{"compound": "bcc indium metal (110) surface", "system": "13.5 Å thick layer", "method": "DFT (PBE)", "⟨d_NN⟩ [Å]": 3.279, "slab thickness between the outermost nuclei [Å]": 10.71, "minimum atomic pair distance r_min [Å]": 3.274}
{"compound": "ordered AlSb₀.₇₅P₀.₂₅", "space_group": "P4̄3m", "method": "DFT (PBE)", "mean atomic volume [Å³/atom]": 27.6}
{"compound": "SnGe2Si5", "space_group": "Cm", "method": "PET-OMAD-S (machine-learned potential)", "mean atomic volume [Å³/atom]": 22.2}
{"compound": "TaW3GeSi7", "space_group": "Cm", "system": "neutral W vacancy (site 2 of 3), 36-atom cell", "method": "r2SCAN+SOC", "electronic density of states near the Fermi level (within about 0.4 eV) [states/eV per atom]": 0.216}
{"compound": "InAlBi2", "space_group": "R-3m", "system": "(11-20) surface, 4.3 Å film", "method": "rev-vdW-DF2", "E_vac − E_VBM [eV]": 4.49}
{"compound": "LaYRu₆Si₄", "space_group": "P6/mmm", "method": "DFT (PBE)", "calculated band gap E_g [eV]": 0.00}
{"compound": "Rb₂LiInCl₆", "space_group": "Fm3̄m", "method": "HSE06@PBE", "calculated band gap E_g [eV]": 4.36}
{"compound": "CdZn₅", "space_group": "P6̄m2", "system": "neutral Cd-site vacancy (V_Cd), supercell of 24 atoms", "method": "DFT (LDA)", "electronic density of states near the Fermi level (within about 0.4 eV) [states/eV per atom]": 0.266}
{"compound": "NaCl-type stannous selenide", "method": "DFT (PBEsol)", "mean atomic volume [Å³/atom]": 26.2, "lab value": "volume = 27.27 Å³/atom (diffraction)"}
{"compound": "ordered Al₀.₇₅Ga₀.₂₅P", "space_group": "P4̄3m", "method": "rSCAN", "CBM effective mass [m₀]": 0.43}
{"compound": "carbon (C)", "space_group": "Fd3̄m", "system": "(111) surface plane, H-passivated thin film, t = 16.4 Å", "method": "DFT (r2SCAN)", "E_vac − E_VBM [eV]": 3.46}
{"compound": "ordered Sr₁.₅Ca₁.₅AuZn", "space_group": "Amm2", "method": "PET-OMAD-S (machine-learned potential)", "shear modulus (VRH average) [GPa]": 13.66, "isotropic Young's modulus in the Voigt–Reuss–Hill (VRH) scheme [GPa]": 35.74, "highest Γ-point phonon frequency of the simulation cell [1/cm]": 164.3, "ν_H": 0.309, "longitudinal sound speed in the polycrystalline material [km/s]": 3.107, "isotropic aggregate V_S [km/s]": 1.635}